Simulation summary

Task: estimate the PBEsol result for Bi1 Gd1 [Fm-3m, no. 225] (+0.8% biaxial strain parallel to (111)).
Answer: net magnetization 3.5 Bohr magnetons per atom

Task: estimate the revPBE result for Cr1 F7 K3 [P4/mbm, no. 127].
Answer: largest on-site spin moment 1.850 Bohr magnetons

Task: estimate the r²SCAN result for Ge1 O4 Zr1 [I-4m2, no. 119].
Answer: effective mass of electrons 0.59 m0

Q: What does r2SCAN+D3(BJ) give for Hg6 Pb1 S7 [R3m, no. 160]?
A: The average volume per atom is 27 Å3/atom.

Q: What does PET-MAD-S 1.6 (machine-learned potential) give for ordered PbCdSeTe0.5S0.5 [P4/mmm, no. 123] (remark: without LO-TO splitting)?
A: The highest Γ-point phonon frequency is 172 cm^-1.

Task: estimate the LAK result for epsilon-Ti2N [P42/mnm, no. 136] (remark: doubtful: it includes the strain energy of another functional's geometry).
Answer: enthalpy of formation -1.3 eV atom⁻¹
Experimentally, it has a formation enthalpy of -397.4 kJ/mol (handbook value quoted as experimental).

Task: estimate the PBE result for K1 O6 Ti2 Y1 [P4/mmm, no. 123] (lattice parameters set to KYSn2O6 values) (remark: doubtful).
Answer: effective mass of electrons 0.67 m0

Q: What does SevenNet-l3i5 (machine-learned potential) give for As1 Mn1 P1 V1 [P3m1, no. 156]?
A: The enthalpy of formation is -0.5 eV atom⁻¹.

Q: What does PBE give for Mg3Hg [P63/mmc] (remark: doubtful: the k-mesh, or the interpolation on it, may be too coarse)?
A: The Fermi-level density of states is 0.369 states/eV per atom.

Q: What does GLLB-SC give for CdZn2Te3 [C2221] (+0.75% biaxial strain in the (100) plane)?
A: The calculated Eg (direct) is 1.606 eV.

Task: estimate the PBE result for O4 Ta1 Y1 [C2/m, no. 12] (-2% [100] uniaxial strain).
Answer: longest Ta–neighbour distance in the first coordination sphere 2.271 Å and mean strain normal to the load axis 0.620 %

Q: What does LDA give for rock-salt LaS [Fm-3m]?
A: The DOS near EF (about ±0.2 eV) is 0.543 states/eV per atom, the Fermi-surface average of vF is 7.231 10⁵ m/s, the VRH shear modulus G is 44.61 GPa, the isotropic Young's modulus in the Voigt–Reuss–Hill (VRH) scheme is 115.9 GPa, the elastic stiffness coefficient c11 is 236.3 GPa and the elastic stiffness coefficient c12 is 25.71 GPa.

Q: What does PBEsol give for Al2Pt [I4/mcm] (on the lattice of Al2Cu)?
A: The DOS near EF (about ±0.4 eV) is 0.317 states/eV per atom.

Q: What does PBEsol give for O6 Pb1 Sr2 Ti1 [P4/mmm, no. 123]?
A: The bulk elastic modulus is 152 GPa.

Task: estimate the r2SCAN+D4 result for ordered In0.4Al0.6P0.4As0.6 [R3m, no. 160].
Answer: average volume per atom 24 Å3/atom

Task: estimate the PBE+U result for Co1 F7 Na2 Sc1 [C2/m, no. 12].
Answer: enthalpy of formation -3.3 eV atom⁻¹

Q: What does PBE give for Ge2 In2 O7 [Fd-3m, no. 227]?
A: The average volume per atom is 11 Å3/atom.
Measurements on Ge2 In2 O7 (C2/m) find a volume of 12.54 Å³/atom (diffraction).

Q: What does r²SCAN give for Co1 Pd1 [R-3m, no. 166]?
A: The DOS near EF (about ±0.2 eV) is 1.095 states/eV per atom, the Fermi-surface average of vF is 3.643 10⁵ m/s, the near-EF spin polarization is -76.12 % and the largest on-site spin moment is 2.119 Bohr magnetons.
In experiments on Co1 Pd1 (phase not stated), the ordered moment is 2 μB (for Co, neutron diffraction).

Q: What does PBE give for O2 V1 [I4/m, no. 87] (under 10 GPa)?
A: The net magnetization is 0.3 Bohr magnetons per atom.

Q: What does PET-OMAD-S (machine-learned potential) give for Pd1 Se1 [P42/m, no. 84]?
A: The enthalpy of formation is -0.3 eV atom⁻¹.

Task: estimate the PET-OMAD-S (machine-learned potential) result for ordered PbS0.5Te0.5 [R-3m, no. 166] (-0.5% biaxial strain parallel to (11-20)).
Answer: average volume per atom 29 Å3/atom

Q: What does revPBE give for Cd2 Pb1 S1 Se2 [P-3m1, no. 164]?
A: The calculated energy band gap is 0.3 eV.

Task: estimate the PET-MAD-S 1.6 (machine-learned potential) result for B20 AlPt [P213, no. 198].
Answer: average volume per atom 15 Å3/atom

Task: estimate the PBE result for Ga1 N4 Sc2 Y1 [I-4m2, no. 119].
Answer: calculated energy band gap 0.6 eV

Q: What does SevenNet-l3i5 (machine-learned potential) give for Fe2 Pt1 Ru1 [P4/mmm, no. 123] (remark: doubtful: it relaxed to a cell whose proportions differ from the given one's by over 8%)?
A: The enthalpy of formation is -0.1 eV atom⁻¹.

Task: estimate the PET-OMat-S (machine-learned potential) result for Fe1 La2 Ru1 Si2 [P-4m2, no. 115].
Answer: softest optical mode frequency at q = 0 (negative if unstable) 87.81 cm^-1

Task: estimate the PET-OMat-S (machine-learned potential) result for ordered Cd0.2Hg0.8S [I-4m2, no. 119].
Answer: softest optical mode frequency at q = 0 (negative if unstable) 26.85 cm^-1

Q: What does PBE give for ordered Ge0.25Si0.75C [P3m1, no. 156]?
A: The VRH shear modulus G is 175.2 GPa, the isotropic Young's modulus in the Voigt–Reuss–Hill (VRH) scheme is 407.9 GPa, the elastic stiffness coefficient c11 is 460.1 GPa, the elastic stiffness coefficient c12 is 99.17 GPa and the elastic stiffness coefficient c13 is 50.18 GPa.

Q: What does PBE give for ordered GaP0.5As0.5 [P-4m2, no. 115]?
A: The hole conductivity effective mass (directional harmonic mean) is 0.116 m0.

Task: estimate the PBEsol result for Mg3 P4 Sb2 [P-43m, no. 215].
Answer: average volume per atom 25 Å3/atom

Q: What does TPSS give for Sn2GePb7 [Imm2]?
A: The DOS near EF (about ±0.2 eV) is 0.230 states/eV per atom.

Q: What does PBE give for Ni1 Pd1 Si2 Ti2 [P21/m, no. 11]?
A: The enthalpy of formation is -0.8 eV atom⁻¹.